Computed values

Zn₃BeS₄ (I4̄2m), (100) surface plane, 10.5 Å slab
functional: HSE
computed smallest direct gap: 2.382 eV

laurionite-type HPbOI, (010) surface plane, 4.2 Å slab
functional: vdW-DF-C09
ionization potential: 5.4 eV

Ga₈P₃As₅ (R3m), neutral phosphorus vacancy defect (Vac_{P}) (site 2 of 3), cell size N_atoms = 48
functional: HSE
computed widest gap near the Fermi level: 0.339 eV
computed gap between filled and empty levels: 0.000 eV

CrMnY₄Mg₂B₂ (I4/mmm)
functional: GGA-PBEsol
longitudinal speed of sound in a polycrystal: 5.510 km/s
transverse speed of sound in a polycrystal: 3.271 km/s
elastic Debye temperature: 391.6 K

MgYHgTl (F-43m), (110) surface, 15.3 Å film
functional: HSE
computed band gap: 0.0 eV

vacancy-ordered double perovskite Cs2TeBr6 (Fm-3m), neutral Cs vacancy, 36-atom cell, from the pure elements
functional: GGA-PBEsol
remark: doubtful: the cell's symmetry or starting geometry may have kept it from a lower structure
formation energy: 4.7 eV

AcFBrI, freestanding sheet
functional: SOGGA
computed widest gap near the Fermi level: 3.580 eV
computed gap between filled and empty levels: 3.580 eV

Cr2InCl6 (P-31m)
functional: GGA-PBEsol
remark: doubtful: differences from other cells or methods may come from unequal k-meshes, smearings or other settings
largest spin moment on one atom: 3.151 μB

Hf₂S₃, (010)-oriented slab, roughly 11 Å in thickness, outermost S sites occupied by Se
functional: GGA-PBEsol
mean distance to the nearest neighbour: 2.485 Å
height between the outermost atoms: 9.340 Å
distance from a replaced site to the nearest atom of the rest of the film: 2.552 Å

Pb₇STe₆ (P1̄), lead-site aluminum (Al_{Pb}) (site 4 of 4), on 1 of 14 sublattice sites
functional: r²SCAN
remark: doubtful: a label or description may not fit the structure that was computed
mean distance from the doped site to its 6 nearest neighbours: 2.941 Å

Ga₃V₅ (Fmmm), neutral gallium vacancy defect (Va_{Ga}) (10-fold site), cell size N_atoms = 32
functional: r2SCAN+SOC
density of states within about 0.4 eV of the Fermi level: 0.683 states/eV per atom

TaGaSrO₅ (C2/c)
functional: r²SCAN
formation energy: -3.0 eV/atom

Al₅Cu₂CoRh₂ (Amm2)
functional: EV93
density of states within about 0.2 eV of the Fermi level: 0.372 states/eV per atom
spin polarisation near the Fermi level: 4.46 %
largest spin moment on one atom: 0.550 μB

CoCN2 (P63/mmc)
functional: r²SCAN
lattice constant a: 2.988 Å
lattice constant c: 9.147 Å

Cd3AsI3 (Pm), neutral As vacancy, 28-atom cell, from the pure elements
functional: r2SCAN+rVV10
remark: doubtful: it includes the strain energy of another functional's geometry
formation energy: 2.5 eV

FeNbScSiGe (Cm)
functional: GGA-PBEsol
density of states within about 0.4 eV of the Fermi level: 0.745 states/eV per atom
energy of mixing from ScNbFeSi2 and ScNbFeGe2 in the C2/m structure: 3.159 meV/atom

delafossite silver indium oxide (R3̄m)
functional: GGA-PBEsol
volume: 15 Å³/atom
experiment: volume = 14.63 Å³/atom (diffraction)

Hf4BC3 (Pm-3m), N substituting for B, 1 in 4
functional: r²SCAN
density of states within about 0.4 eV of the Fermi level: 0.202 states/eV per atom

SnGe₂Si₂ (C2/m), (001) surface plane, 11.0 Å layer with hydrogen surface passivation
functional: HSE03
computed band gap: 1.2 eV

CaY2O2 (I4/mmm)
functional: MACE-MPA-0 (machine-learned potential)
remark: doubtful: it relaxed to a cell whose proportions differ from the given one's by over 8%
formation energy: -2.4 eV/atom

SnCu₂Sc₂ (Cmmm), (110) surface plane, 11.8 Å slab
functional: r²SCAN
surface energy: 1.6 J/m2

TaAlSi, (0001) film, about 11 Å thick
functional: r²SCAN
work function: 4.0 eV

Sc2W2C3 (C2/m), (001) surface, 15.5 Å film
functional: HSE
work function: 4.4 eV

PbCdKCs (Ama2)
functional: DFT-LDA
remark: doubtful: it includes the strain energy of another functional's geometry
formation energy: -0.2 eV/atom

LaTeO₄F (C2/m), neutral tellurium vacancy defect (Vac_{Te}), cell size N_atoms = 28
functional: HSE
mean outward shift of the defect site's first shell of neighbours: -0.531 Å
largest shift of a host atom: 2.364 Å

Al₄Ni₃Co₂Ti (P4mm), aluminum-site zinc (Zn_{Al}) (site 3 of 4), on 1 of 16 sublattice sites
functional: HSE
density of states within about 0.4 eV of the Fermi level: 0.393 states/eV per atom

Au₃Ca₂Sr (P4/mmm), (110) surface plane, 10.3 Å slab
functional: r²SCAN
density of states within about 0.2 eV of the Fermi level: 0.726 states/eV per atom

MnCr2TaO8 (Cmmm), (100) surface, 9.5 Å film
functional: r²SCAN
remark: not the ground state
magnetic moment: 0.7 μB/atom

scandium monogermanide (ScGe) (Pnma), neutral interstitial scandium (Scᵢ), cell size N_atoms = 32
functional: r²SCAN
largest shift of a host atom: 0.412 Å

Al₃RhHf₂ (R3̄m), aluminum-site germanium (Ge_{Al}), Ge doping level: 16.7%
functional: r²SCAN
lattice constant a: 5.248 Å
lattice constant c: 12.48 Å
mean distance from the doped site to its 6 nearest neighbours: 2.618 Å
change in volume per atom: -0.618 %

Al₂Zn₄Ca (I4/mmm), aluminum-site cadmium (Cd_{Al}), on 1 of 8 sublattice sites
functional: HISS
density of states within about 0.4 eV of the Fermi level: 0.305 states/eV per atom

ScBa₂O₄ (I4/mmm)
functional: MACE-MPA-0 (machine-learned potential)
lowest optical phonon at the zone centre (negative if imaginary): 78.80 cm⁻¹